Calculated properties

Task: estimate the GFN1-xTB (tight binding) result for Ni4GeSi3 [Pm] (remark: doubtful: it relaxed to a cell whose proportions differ from the given one's by over 8%).
Answer: Hill-averaged shear modulus GH 23.90 GPa and Hill-averaged Young's modulus 65.91 GPa

Task: estimate the LDA result for hcp platinum [P6_3/mmc].
Answer: atomic volume 14.9 Å3/atom
Experiment gives Pt (Fm-3m) a volume of 15.08 Å³/atom (diffraction).

Q: What does PBE give for In8SSeTe6 [Cmm2] (-1.5% uniaxial strain along [010])?
A: The atomic volume is 32.3 Å3/atom.

Task: estimate the PBEsol result for Fe2CoPtNi8 [Amm2] (-1.2% uniaxial strain along [001]).
Answer: first-shell Pt bond distance (max.) 2.541 Å and mean transverse strain ε_trans 0.361 %